First-principles data

Calculations on Hf3Nb7Cu4 (space group No. 123) with DFT-r2SCAN yield a mean atomic volume of 17.0 Å³ per atom. Calculations on RbB4N4 (space group No. 187) with DFT-r2SCAN yield a mean atomic volume of 19.9 Å³ per atom. With DFT-r2SCAN, we obtain for Mg3Zr12N16 (space group No. 166) a mean atomic volume of 12.5 Å³ per atom. With DFT-HSE06, we obtain for RbGaSi7P2 (space group No. 11) a mean atomic volume of 21.6 Å³ per atom. Calculations on RaNbO3 (space group P63/mmc) with DFT-r2SCAN yield a mean atomic volume of 18.2 Å³ per atom. Calculations on NaAlSi7P2 (space group No. 11) with DFT-HSE06 yield a mean atomic volume of 20.3 Å³ per atom. Calculations on Mg3Ta3W2Au4 (space group No. 123) with DFT-r2SCAN yield a mean atomic volume of 17.4 Å³ per atom. With DFT-r2SCAN, we obtain for Ni2SbAs (space group P-6m2) a mean atomic volume of 15.7 Å³ per atom. With DFT-r2SCAN, we obtain for CoRu3Ga4 (space group No. 229) a mean atomic volume of 13.2 Å³ per atom. With DFT-r2SCAN, we obtain for Ti8N7 (space group No. 69) a mean atomic volume of 10.1 Å³ per atom. Calculations on Cs4HgGa12Sb6P4 (space group No. 121) with DFT-r2SCAN yield a mean atomic volume of 26.3 Å³ per atom. Calculations on Ru2Si (space group No. 62) with DFT-r2SCAN yield a mean atomic volume of 13.0 Å³ per atom. With DFT-r2SCAN, we obtain for BiSbTe4 (space group P3m1) a mean atomic volume of 35.5 Å³ per atom. Experiment gives SnTa2O6 (Cc) a volume of 12.85 Å³/atom (diffraction). Calculations on SnTa2O6 (space group No. 8) with HSEsol yield a mean atomic volume of 13.6 Å³ per atom. In experiments on HgGa2S4 (I-4), the volume is 22.21 Å³/atom (diffraction). Calculations on defect chalcopyrite HgGa2S4 (space group No. 82) with r2SCAN+rVV10 yield a mean atomic volume of 22.4 Å³ per atom. With DFT-r2SCAN, we obtain for Y2VO5 (space group No. 62) a mean atomic volume of 13.2 Å³ per atom.